| compound | space group | case | theory | remark | result | expt. |
|---|---|---|---|---|---|---|
| GaPbPd₅ | R3m | - | SevenNet-l3i5 (machine-learned potential) | - | ΔHf -0.3 eV atom⁻¹ | - |
| wurtzite BAs | - | - | DFT-PBE | - | total (electronic + ionic) dielectric constant 10 | - |
| Ga₂SeS | P-6m2 | at 2 GPa | SevenNet-0+D3(BJ) (machine-learned potential) | - | atomic volume 22 Å³ per atom | - |
| Pd | - | - | SCAN | - | density of electronic states g(E) within roughly 0.2 eV on either side of the Fermi level 2.034 states/eV per atom; ⟨vF⟩ 2.947 10⁵ m/s | - |
| chalcopyrite GaCuTe₂ | I-42d | +1.6% (001) biaxial strain | PW91 | doubtful: the gap is so narrow that the bands may be crossed or inverted | theoretical band gap Eg 0.0 eV | unstrained GaCuTe2 (chalcopyrite, I-42d): band gap = 1.24 eV |
| BiSbSTe2 | Cm | - | HSE06@PBE | - | theoretical minimum direct energy gap 0.598 eV | - |
| Zn₃CuNi₂ | P4/mmm | +1% (110) biaxial strain | RPBE | - | atomic volume 13 Å³ per atom | - |
| SnCaLa₂O₆ | R-3 | - | SevenNet-l3i5 (machine-learned potential) | - | ΔHf -2.8 eV atom⁻¹ | - |
| Cs2FeCdC6N6 | Fm-3m | -1.2% biaxial strain in the (001) plane | DFT-PBE | - | total energy per atom referenced to zero strain 1.946 meV/atom; mean in-plane stress σ∥ (positive = tensile) -1.272 GPa | - |
| YAlSe3 | R32 | -1% biaxial strain in the (0001) plane | DFT-PBEsol | - | total energy per atom referenced to zero strain 1.627 meV/atom; mean in-plane stress σ∥ (positive = tensile) -1.057 GPa | - |
| Ga₂SSe₂ | P3m1 | at 3 GPa | DFT (LDA) | - | density of electronic states g(E) within roughly 0.2 eV on either side of the Fermi level 0.287 states/eV per atom | - |
| AlGaN₂ | P3m1 | +1% (0001) biaxial strain | DFT-HSE06 | - | theoretical band gap Eg 4.0 eV | - |
| Ag₃Y | Fm-3m | with the lattice vectors of YCd₃ | DFT-PBE | - | density of electronic states g(E) within roughly 0.2 eV on either side of the Fermi level 0.603 states/eV per atom; ⟨vF⟩ 6.084 10⁵ m/s; directionally averaged bare plasma frequency 5.317 eV; ⟨ρλ⟩ (orientational average) 12.26 10⁻¹⁶ Ω m² | - |
| PbHgS2 | R-3m | - | DFT-PBE | doubtful | ΔHf -0.3 eV atom⁻¹ | - |
| Pb₃SnTe₄ | Pm-3m | - | DFT-PBEsol | without LO-TO splitting | highest optical phonon frequency at Γ 86 cm^-1 | Sn0.25Pb0.75Te (alloy, Fm-3m): highest zone-centre phonon = 35.7 cm⁻¹ (film, 300 K, infrared reflectivity) |
| Ga₂AlN₃ | Imm2 | - | MACE-MPA-0+D3(BJ) (machine-learned potential) | - | G_Hill 102.8 GPa; Young's modulus E in the Hill approximation 257.0 GPa; isotropic Poisson ratio (VRH) 0.250; empirically predicted hardness HV 15.53 GPa; polycrystalline P-wave velocity 7.694 km/s; speed of sound (shear waves, polycrystal) 4.442 km/s | - |